DFT results

[HSE06@PBE] ordered Ga0.75Al0.25As in Cm, +3% [001] uniaxial strain: calculated minimum direct band gap = 1.288 eV; vs experiment: Ga0.75Al0.25As (alloy, F-43m): band gap 1.81 eV (film, 300 K, direct, reflectivity)
[r2SCAN+rVV10] PbBr2 in Cmce, +1% equibiaxial strain in (001), other strain components zero: calculated minimum direct band gap = 2.963 eV; vs experiment: unstrained PbBr2 (Pnma): band gap 4.1 eV (8 K, two-photon excitation spectroscopy)
[PBEsol0] ordered In0.25Al0.75As in Amm2: calculated minimum direct band gap = 2.416 eV
[HSE06] TlPbI3 in Pm-3m: calculated minimum direct band gap = 1.928 eV; vs experiment: TlPbI3 (Cmcm): band gap 2.3 eV
[r2SCAN0] gamma-Ge3N4, (001) biaxial strain, ε = +1.5%: calculated minimum direct band gap = 4.163 eV
[RPBE] beta-NaFeO2-type MgSiN2, (010) biaxial strain, ε = +2%: calculated minimum direct band gap = 4.335 eV; vs experiment: MgSiN2 (Pna21): smallest direct gap 6.35 eV (film, optical transmittance)
[HSEsol] InI, freestanding sheet, biaxially strained in plane by +0.8%: calculated minimum direct band gap = 2.547 eV
[LDA] Ca2In2O5 in Ima2: calculated minimum direct band gap = 1.114 eV
[HSE06] Ba2YCu5S6 in C2/m, (100) biaxial strain, ε = +1.5%: calculated minimum direct band gap = 2.201 eV
[HSE06] GaAs: calculated minimum direct band gap = 1.261 eV; vs experiment: band gap 1.42 eV (sphalerite, 298 K)
[HSE06@PBE] ordered MgSe0.25Te0.75 in P3m1: calculated minimum direct band gap = 2.887 eV
[PBE0@PBE] CdSnSi2O7 in C2, (001) biaxial strain, ε = -0.75%: calculated minimum direct band gap = 5.384 eV